First-principles data

When ordered ReSe1.5Te0.5 (P3m1) is calculated with DFT (LDA), the total density of states (TDOS) at E_F is 0.826 states/eV per atom and the highest spin moment of any atom is 0.000 μ_B. We ran DFT (LDA) on rock-salt ZrN (Fm-3m) and found that its total density of states (TDOS) at E_F is 0.328 states/eV per atom and its Fermi velocity averaged over the Fermi surface is 10.42 10⁵ m/s. When TaCo2 (Fd-3m) is calculated with DFT-PBE, the total density of states (TDOS) at E_F is 1.445 states/eV per atom, the spin polarization near E_F is -17.61 % and the highest spin moment of any atom is 0.236 μ_B. When titanium disilicide (Fm-3m) is calculated with WC, the total density of states (TDOS) at E_F is 1.268 states/eV per atom and the Fermi velocity averaged over the Fermi surface is 3.138 10⁵ m/s. When awaruite (Ni3Fe) (biaxially strained by -3% in the (001) plane) is calculated with DFT-PBE, the total density of states (TDOS) at E_F is 0.786 states/eV per atom, the Fermi velocity averaged over the Fermi surface is 3.078 10⁵ m/s, the spin polarization near E_F is -62.20 %, the highest spin moment of any atom is 2.867 μ_B, the strain energy is 19.06 meV per atom and the ⟨σ_∥⟩ (tension positive) is -9.583 GPa. In experiments on unstrained Ni3Fe (Pm-3m), the ordered moment is 3 μB (for Fe, ordered alloy, approximate value, neutron scattering). When SnReS2Se2 (P3m1) is calculated with DFT (LDA), the total density of states (TDOS) at E_F is 0.519 states/eV per atom. We ran DFT-PBE on NaEuTl2 (P4/mmm) and found that its total density of states (TDOS) at E_F is 0.848 states/eV per atom and its highest spin moment of any atom is 6.609 μ_B. We ran DFT-PBEsol on ordered Ta0.5Nb0.5C (P-6m2) ((10-10)-plane biaxial strain: +2.25%, cell clamped out of plane) and found that its total density of states (TDOS) at E_F is 0.859 states/eV per atom, its Fermi velocity averaged over the Fermi surface is 3.517 10⁵ m/s, its strain energy is 25.19 meV per atom and its ⟨σ_∥⟩ (tension positive) is 15.71 GPa. When MnS (P63/mmc) is calculated with DFT-PBE, the total density of states (TDOS) at E_F is 0.018 states/eV per atom and the highest spin moment of any atom is 3.891 μ_B. In experiments on MnS (Fm-3m), the ordered moment is 4.54 μB (for Mn, at 4.2 K, by neutron diffraction). We ran DFT-r2SCAN on WCrO6 (P4/mmm) (at 3 GPa) (remark: doubtful) and found that its total density of states (TDOS) at E_F is 0.502 states/eV per atom. When fcc cobalt is calculated with DFT-PBE, the total density of states (TDOS) at E_F is 1.212 states/eV per atom, the Fermi velocity averaged over the Fermi surface is 3.762 10⁵ m/s, the spin polarization near E_F is -74.72 %, the Hill-averaged shear modulus G_H is 105.1 GPa, the isotropic Young's modulus in the Voigt–Reuss–Hill (VRH) scheme is 271.0 GPa and the elastic stiffness coefficient c11 is 296.7 GPa. Experiment gives Co (Fm-3m) a Young's modulus of 199.7 GPa (β (fcc), 298 K) and a C11 of 225 GPa (298 K). Experiment gives Co (ε, hcp, P63/mmc) a shear modulus of 77.3 GPa. When Rb2HgBiF6 (Fm-3m) is calculated with revTPSS, the total density of states (TDOS) at E_F is 0.330 states/eV per atom. We ran optB88-vdW on CuBiH4 (Cmmm) and found that its total density of states (TDOS) at E_F is 0.193 states/eV per atom. We ran DFT-PBEsol on CoPtPdZn (Pmm2) (biaxially strained by -1% in the (100) plane) and found that its total density of states (TDOS) at E_F is 0.971 states/eV per atom, its Fermi velocity averaged over the Fermi surface is 2.479 10⁵ m/s, its spin polarization near E_F is -72.67 % and its highest spin moment of any atom is 1.933 μ_B. When ordered W0.5Mo0.5O2 (Cmmm) (under uniaxial strain of +1.5% in the [010] direction) is calculated with DFT-r2SCAN, the total density of states (TDOS) at E_F is 0.272 states/eV per atom, the strain energy is 4.853 meV per atom and the uniaxial stress (tension positive) is 9.472 GPa. When NbZrCN (P4/mmm) is calculated with DFT-r2SCAN, the total density of states (TDOS) at E_F is 0.340 states/eV per atom and the Fermi velocity averaged over the Fermi surface is 8.159 10⁵ m/s.